Calculated properties

Crystal, Space group, Case, Functional, Remark, Result, observed
TbTeI, Pmmn, -, HSE06+D3, -, atomic volume 36.0 A^3/atom, -
Ho₂MgTiO₆, P2₁/c, -, DFT-r2SCAN, -, bulk modulus K 183 GPa, -
ScTe (scandium monotelluride), P6₃/mmc, (101̄1) facet, r2SCAN+rVV10, -, surface energy γ 0.82 J/m², -
Na₃Fe₃TiO₈, P2/m, -, r2SCAN+U, -, shear modulus 66 GPa; Young's modulus E 165 GPa, -
Hf₄GaC₂, Cmcm, -, DFT-r2SCAN, -, "surface energy γ of the lowest-energy face in its most stable termination 1.86 J/m²; Φ (lowest-energy face, lowest-energy termination) 4.01 eV", -
Sc₅SbTe₄, R3̄m, -, r2SCAN+rVV10, -, calculated density 5.62 g/cm3; energy relative to competing phases -2 meV atom⁻¹; cohesive energy 4.72 eV per atom; DOS(EF) 0.60 per eV per atom, -
AlN (aluminium nitride), F4̄3m, -, DFT-HSE06, -, "calculated smallest direct band-gap energy Eg,dir 5.55 eV", "AlN (F-43m): smallest direct gap = 5.93 eV (film, spectroscopic ellipsometry)"
Zr₃C₂, Fddd, (100) facet, DFT-r2SCAN, -, surface energy γ 1.89 J/m², -
GaGeO3, P-31m, -, DFT-r2SCAN, -, clamped-ion permittivity ε∞ computed with the r2SCAN functional 3.73, -
Sc6SeS5, C2/m, (10-1) surface, r2SCAN+rVV10, -, surface energy γ 0.79 J/m², -
C54 titanium digermanide, -, (131) facet, DFT (LDA), -, surface energy γ 1.61 J/m², -
CaSmGa, Pnma, (101) facet, DFT-r2SCAN, -, workfunction 3.09 eV, -
LaSb₃Se₆, P2₁/m, (101̄) facet, the study of adsorption in HSE06+D4 (starting from r2SCAN+rVV10's structures), -, CO adsorption energy (HSE06+D4) -0.14 eV, -
Sc12ZrAl3, P4/mmm, (001) surface, RPBE, "on the Sc side of (001), next to Sc and Zr", dissociation barrier of adsorbed N₂ (RPBE) 0.52 eV; RPBE energy of N₂ fragments coadsorbed on neighboring sites -6.31 eV; RPBE energy of the N₂ dissociation transition state relative to the gas-phase molecule and clean surface -2.719 eV, -
LaIr₂Ga₂, P4/nmm, -, DFT-r2SCAN, -, net spin moment 0.00 Bohr magnetons per atom, -
AgTe5, Cmcm, -, r2SCAN+D4, -, energy of exfoliation 25.9 meV/Å^2, -